PBE run on V2B3 (vanadium boride) (Cmcm) finished: density of states within about 0.2 eV of the Fermi energy = 0.405 states/eV per atom
SevenNet-0 (machine-learned potential) run on HfTiSi2O8 (Immm) finished: average volume per atom = 10 Å³ per atom
HSEsol run on Na2TaVO6 (Fm-3m), at 12 GPa finished: calculated band gap Eg = 1.9 eV
HSE06@PBE run on YAlO3 (yttrium aluminum oxide) (R-3c), -3.6% [0001] uniaxial strain finished: calculated Eg (direct) = 6.809 eV
LDA run on SnBiSbSe4 (R3m) finished: formation energy from the elements = -0.4 eV atom⁻¹
MACE-MPA-0+D3(BJ) (machine-learned potential) run on SnSi3O8 (C2) finished: VRH shear modulus G = 23.92 GPa, E_Hill = 44.90 GPa
PBE+U run on Gd3Rh5B2 (gadolinium rhodium boride) (P4/mbm) finished: cell parameter a = 9.930 angstrom, c-axis lattice parameter = 3.285 angstrom
PBEsol run on Cs2Ni3P2I2 (Fmm2), pressure: 1 GPa finished: cell parameter a = 6.186 angstrom, cell length b = 14.27 angstrom, c-axis lattice parameter = 10.88 angstrom, ρ_calc = 5.237 g/cm3, average nearest-neighbor distance = 2.574 angstrom, smallest first-neighbour distance of cesium = 3.555 angstrom
PBEsol0 run on LiFeS2O8 (C2/m) finished: largest on-site spin moment = 4.280 μB [experiment: LiFeS2O8 (P21/c): ordered moment 4.33 μB (for Fe, 1.85 K, neutron powder diffraction)]
PBE run on Pt2Ag2AlAs (platinum silver aluminum arsenide) (P4mm) finished: density of states within about 0.2 eV of the Fermi energy = 0.544 states/eV per atom
MACE-MPA-0 (machine-learned potential) run on Sr2TiRuS6 (strontium titanium ruthenium sulfide) (I4/m) finished: average volume per atom = 21 Å³ per atom
PBE run on ordered Cd0.5Zn0.5Se (P3m1) finished: CBM effective mass = 0.07 m_0
PET-OMat-S (machine-learned potential) run on RuCoNiSi6 (ruthenium cobalt nickel silicide) (P3m1), +2% (0001) biaxial strain finished: average volume per atom = 14 Å³ per atom
SCAN run on ErGa2 intermetallic (P6/mmm), +1% (10-10) biaxial strain finished: net magnetic moment μ = 1.0 Bohr magnetons per atom
vdW-DF-cx run on hexagonal NiSe (P63/mmc), +2% (11-20) biaxial strain finished: average volume per atom = 16 Å³ per atom [experiment: unstrained NiSe (P63/mmc): volume 15.55 Å³/atom (diffraction)]
r²SCAN run on Al3P2As (P3m1) finished: calculated band gap Eg = 1.7 eV